Computed values

Q: What does DFT (LDA) give for a 2D slab of Bi₂Se₂Te (-1.6% biaxial strain in its plane)?
A: The ionization potential is 6.00 eV.

In the lab, Hf0.5Zr0.5O2 (alloy, Pca21) shows a static permittivity of 33.66 (at 100 kHz, 12 nm ALD ferroelectric film between TiN electrodes, annealed at 500 °C, from butterfly-shaped voltage sweep, capacitance-voltage).
Task: estimate the DFT (PBEsol) result for ordered Hf₀.₅Zr₀.₅O₂ (Cmmm) (+1.5% biaxial strain in the (001) plane).
Answer: static dielectric constant 32.7

Q: What does SevenNet-0 (machine-learned potential) give for ordered Ge₁.₅Sn₁.₅N₄ (P6̄)?
A: The formation energy is 0.10 eV/atom.

Q: What does DFT (PBE) give for NbVLi₂O₆ (R3)?
A: The density is 4.064 g/cm³, the mean distance to the nearest neighbour is 1.852 Å, the lattice constant a is 5.105 Å, the lattice constant c is 13.78 Å and the mean distance from the V site to its 6 nearest neighbours is 1.938 Å.

Q: What does DFT (PBEsol) give for YInO3 (R3c)?
A: The electron effective mass is 0.38 m_e.

Experiment gives unstrained TiO2 (P42/mnm) a volume of 10.39 Å³/atom (diffraction).
Task: estimate the DFT (PBE) result for rutile (TiO₂) (-1.2% biaxial strain in the (110) plane).
Answer: volume 10.5 Å³/atom

Task: estimate the PBE+U result for VBi₂Pb₇O₁₂ (C2).
Answer: lattice constant a 11.68 Å, lattice constant b 13.21 Å, lattice constant c 6.312 Å and β of the conventional cell 101.2 °

Task: estimate the PBEsol+D3(BJ) result for Ga4Te2SeS (P3m1) (-1.2% biaxial strain in the (0001) plane).
Answer: volume 24.6 Å³/atom

Task: estimate the DFT (PBEsol) result for SnPdNiAg (P3m1).
Answer: calculated band gap 0.00 eV

Q: What does DFT (r2SCAN) give for BiInCu₃Pd (P6̄m2)?
A: The volume is 17.1 Å³/atom.

Q: What does DFT (PBEsol) give for ordered Hg₀.₇₅Zn₀.₂₅ (Pm3̄m)?
A: The density of states within about 0.2 eV of the Fermi level is 0.329 states/eV per atom and the mean Fermi velocity is 12.46 10⁵ m/s.

Q: What does DFT (PBEsol) give for PtLa₂Si₆ (Amm2) (-1.6% biaxial strain in the (001) plane)?
A: The density of states within about 0.2 eV of the Fermi level is 0.356 states/eV per atom, the energy relative to the unstrained cell is 5.773 meV/atom and the mean in-plane stress, positive in tension is -2.939 GPa.

Measurements on SiO2 (C2221) find a volume of 15.08 Å³/atom (diffraction).
Task: estimate the DFT (PBEsol) result for orthorhombic tridymite (SiO₂) (C222₁).
Answer: volume 15.4 Å³/atom

Q: What does DFT (PBEsol) give for Fe2CoNi (P4/mmm) (-0.5% biaxial strain in the (001) plane)?
A: The magnetic moment is 1.60 μB/atom.

Task: estimate the DFT (LDA) result for TaTiCN (R3m) (at 6 GPa).
Answer: change in volume -1.788 %

In the lab, PbS (Fm-3m) shows a volume of 25.91 Å³/atom (150 K, diffraction).
Task: estimate the DFT (LDA) result for galena (PbS) (Fm-3m).
Answer: volume 25.0 Å³/atom

Task: estimate the PET-MAD-S 1.6 (machine-learned potential) result for Nb8AsP7 (C2).
Answer: lowest optical phonon at the zone centre (negative if imaginary) 111.6 cm⁻¹

Q: What does DFT (r2SCAN) give for Ta4WN5 (P-6m2) (+2% uniaxial strain along [0001], other dimensions held)?
A: The density of states within about 0.2 eV of the Fermi level is 0.243 states/eV per atom, the energy relative to the unstrained cell is 10.04 meV/atom and the uniaxial stress, positive in tension is 14.81 GPa.

Task: estimate the DFT (PBEsol) result for NiAs-type TiTe (P63/mmc).
Answer: formation energy -0.70 eV/atom

Task: estimate the r2SCAN+SOC result for PtSi2C2Sn (Imm2) (+1% uniaxial strain along [100]) (remark: doubtful).
Answer: density of states within about 0.2 eV of the Fermi level 0.134 states/eV per atom

Task: estimate the HSE06@PBE result for PdRb₂Te₂ (Immm) (-1.5% biaxial strain in the (001) plane).
Answer: calculated smallest direct gap 2.210 eV

Task: estimate the AM05 result for GePbCSn (P3m1).
Answer: formation energy 0.76 eV/atom

Task: estimate the DFT (PBEsol) result for CoMnSb₄ (P2/m) (+2% uniaxial strain along [100]).
Answer: magnetic moment 0.30 μB/atom

Q: What does EAM (force field) give for Pt₅Pd₃ (I4/mmm)?
A: The elastic constant C44 is 84.06 GPa.

As measured, unstrained AlLaO3 (R-3c) has a band gap of 5.6 eV (single crystal, optical measurement).
Q: What does HSE06@PBE give for cubic AlLaO₃ (Pm3̄m) (-2% biaxial strain in the (111) plane)?
A: The calculated smallest direct gap is 5.257 eV.

Measurements on Ti2SrBaO6 (alloy, Pm-3m) find a smallest direct gap of 3.96 eV (film, optical transmittance).
Task: estimate the mBJ result for Ti₂SrBaO₆ (I4mm) (+4.5% shear strain between [001] and [100]).
Answer: calculated smallest direct gap 3.084 eV

Task: estimate the rev-vdW-DF2 result for Sc₂Ge₂Te₅ (P3̄m1) (-1% uniaxial strain along [1-100]).
Answer: volume 28.4 Å³/atom

Task: estimate the DFT (LDA) result for Al₂Ga₄P₃As₃ (P3m1) (-0.5% uniaxial strain along [11-20]).
Answer: calculated smallest direct gap 0.730 eV

Task: estimate the DFT (LDA) result for GaInSSe (Cm).
Answer: calculated band gap 0.91 eV

Q: What does SevenNet-0 (machine-learned potential) give for ordered Ge₀.₁₈₇₅Si₀.₈₁₂₅ (Cm) (+2% uniaxial strain along [100])?
A: The energy relative to the unstrained cell is 2.947 meV/atom and the uniaxial stress, positive in tension is 2.249 GPa.

As measured, ZnSe (P63mc) has a volume of 22.39 Å³/atom (diffraction).
Q: What does revPBE give for wurtzite ZnSe?
A: The volume is 24.2 Å³/atom.

Q: What does DFT (PBEsol) give for PdLu₄Ge₈ (Pmm2) (at 5 GPa)?
A: The longest distance from Pd to its first shell of neighbours is 2.492 Å and the change in volume is -4.910 %.